First-principles data

Boltzmann equation in PET-MAD, on a structure that the potential relaxed and DFT didn't gives orthorhombic zinc germanium nitride (temperature: 300) a direction-averaged lattice thermal conductivity at room temperature from the phonon BTE with a machine-learning interatomic potential of 68.33 W/m·K, a lattice contribution to the thermal conductivity at room temperature, maximum over all directions (Boltzmann transport, machine-learnt potential) of 73.13 W/m·K, a smallest principal value of the MLIP-based BTE lattice thermal conductivity tensor at room temperature of 64.08 W/m·K, a ratio of maximum to minimum directional lattice thermal conductivity at room temperature from the Boltzmann transport equation with a machine learning interatomic potential of 1.14, a direction-averaged LTC in the isotopically pure limit at room temperature (MLP-based phonon BTE) of 74.51 W/m·K and an average phonon broadening relative to mode frequency at room temperature from the BTE with a machine-learning force field of 0.71 %.

HSE06 gives SnAg₂BaS₄ (#23) a highest zone-centre vibrational wavenumber from HSE06, excluding the LO shift of 354 cm^-1, an IR intensity of the strongest mode (HSE06) of 288 km/mol per formula unit, a ΣI_IR/V (all modes, HSE06) of 9.50 km/mol per Å³ and a strongest IR line intensity normalized to the sum of all IR intensities, calculated with HSE06 of 15 %.

r2SCAN gives trirutile iron tellurate a maximum atomic magnetic moment μ_max of 3.90 Bohr magnetons, a saturation magnetic polarisation J_s of 0.00 T and an E(lowest non-FM order) − E(FM) of -128 meV per magnetic atom. Experimentally, it has an ordered moment of 4.19 μB (for Fe, 4.2 K).

HSE06 gives Nb₄Sr₅O₁₅ (#165) a theoretical bandgap energy of 4.4 eV. Experiment gives it an optical gap of 4.04 eV (at an unstated temperature, from the onset of diffuse reflectance, on a powder).

HSE06 predicts that Mn₂CaO₄ marokite (remark: with a line 98% as strong at 562 cm⁻¹) has a HSE06 frequency of the most intense IR mode of 465 cm^-1.

r2SCAN gives Al₂MgSi₂ (#164) a shear modulus of elasticity of 40 GPa and a Young's modulus E of 100 GPa.

r2SCAN predicts that ZnHf4N3 (P63/mmc) has a Fermi velocity (RMS average) of 4.01 10⁵ m/s, an ω_p (E ∥ a) of 3.39 eV, a Drude plasma frequency for E ∥ b of 3.39 eV and a plasma frequency ω_p along c of 3.09 eV.

G₀W₀@r2SCAN, with spin-orbit coupling where it matters, at 300 K predicts that SnHfS₃ (#62) has a conduction-band density of states mass from G₀W₀ of 1.41 mₑ.

r2SCAN gives pyrochlore neodymium zirconate a static ε_r of 33. In experiments on it, the static permittivity is 23.4 (ceramic).

r2SCAN gives CdPo (F-43m) a volume of 39 Å³/atom. Experiment gives it a volume of 37.01 Å³/atom (diffraction).

r2SCAN predicts that Mo₂Sc₅ (#12) has a maximum atomic magnetic moment μ_max of 0.88 Bohr magnetons, a saturation magnetic polarisation J_s of 0.00 T, a magnitude of the spin polarization at the Fermi level of 0.00 % and an E(lowest non-FM order) − E(FM) of -8 meV per magnetic atom.

r2SCAN predicts that the (100) surface plane of Ag₃LiO₄ (#218) has a work function Φ of 4.2 eV.

r2SCAN+rVV10 predicts that PtSnTe (Pca21) (remark: without spin-orbit coupling) has a theoretical bandgap energy of 0.1 eV.

AMSET without the carriers' screening of phonons (r2SCAN's bands fitted to HSE06's, with spin-orbit coupling) gives Mg7SiN6 (Ibam) a μ_p at 900 K from AMSET of 1 cm²/(V s), a maximum p-type power factor at 900 K from AMSET of 2.3 μW/(cm K²), a thermoelectric power from AMSET for 10¹⁹ holes/cm³ at 900 K of 516 uV/K, a peak p-type ZT at 900 K with an assumed lattice thermal conductivity of 0.18, an AMSET hole mobility along the second-best axis at 900 K of 1 cm²/(V s) and a 1/τ_POP (holes, pure crystal, 900 K) of 505.1 per ps.

r2SCAN+U+rVV10, with HSE06's ε∞ gives rhombohedral bismuth ferrite a static ε_r of 44. When it is measured, the static permittivity is 40 (300 K, at 9.4 GHz).

r2SCAN gives Ni₃MgP₂ (#12) a crystal density of 5.84 g/cm³, an energy above the lowest-energy combination of other phases of -2 meV per atom, a cohesive energy of the solid of 4.34 eV atom⁻¹ and a total DOS at the Fermi energy of 0.43 per eV per atom.

r2SCAN predicts that Sc2S (R-3m) has a majority-minus-minority spin polarisation of the current of 0.00 %, a ħω_p (minimum over directions) of 2.85 eV, a ħω_p (largest principal component) of 2.94 eV, a ρλ figure of merit of 19.6 10⁻¹⁶ Ω m², a ρ_0λ along the optimal transport axis of 18.2 10⁻¹⁶ Ω m² and a resistivity–mean free path product along the least favorable axis of 23.1 10⁻¹⁶ Ω m².

r2SCAN predicts that the (110) surface plane of Zn₂Ag₁₀Ca (#69) has a surface formation energy of 1.0 J m⁻².

r2SCAN predicts that the (101̄0) surface plane of Fe₆ZrGe₆ (#191) has a surface formation energy of 1.5 J m⁻².

phonons at Γ and the response to a field (r2SCAN) gives AgZn2GaO4 (I-42m) a static relative permittivity supplied to AMSET of 10.0 and an effective polar phonon frequency in energy units of 57 meV.

G₀W₀@r2SCAN gives 2H-molybdenum diselenide a theoretical G₀W₀ bandgap E_g entering the impact ionisation rates of 1.27 eV, an onset energy of fast impact ionization for holes (G0W0) of 3.8 eV and a G0W0 electron lifetime at 15 eV above the CBM of 0.51 fs. In the lab, it shows a band gap of 1.1 eV (indirect).

AMSET without the carriers' screening of phonons (r2SCAN's bands fitted to HSE06's, with spin-orbit coupling) predicts that W₂SnO₈ (#13) has an AMSET-calculated electron mobility μ_e at 900 K of 2 cm²/(V s), a maximum n-type power factor at 900 K (AMSET) of 2.0 μW/(cm K²), a thermoelectric power from AMSET for 10¹⁹ electrons/cm³ at 900 K of -418 uV/K, a maximum n-type thermoelectric figure of merit at 900 K for an assumed κ_L of 0.16, an electron mobility μ_e at 900 K along the second-highest-mobility axis (AMSET) of 2 cm²/(V s) and a polar optical phonon scattering rate of electrons in the pure crystal at 900 K of 624.9 per ps.

r2SCAN+rVV10 gives orthorhombic magnesium germanium nitride a largest principal value of the r2SCAN BTE lattice thermal conductivity tensor at room temperature of 68.78 W/m·K.

harmonic phonons (r2SCAN+U, with PBEsol+U's Born charges) gives α-copper(II) orthovanadate (element: O) a r2SCAN+U frequency of the lowest zone-center optical mode (imaginary reported as negative) of 64 cm^-1, an ω_max(Γ) (r2SCAN+U, no LO-TO splitting) of 916 cm^-1, a min ω_ph(q) over cell-doubling q (r2SCAN+U, < 0 if imaginary) of 51 cm^-1, a r2SCAN+U most negative phonon frequency (0 if no imaginary modes) of 0 cm^-1, a maximum phonon frequency (r2SCAN+U) of 966 cm^-1 and an average vibrational frequency from r2SCAN with a Hubbard U correction of 381 cm^-1.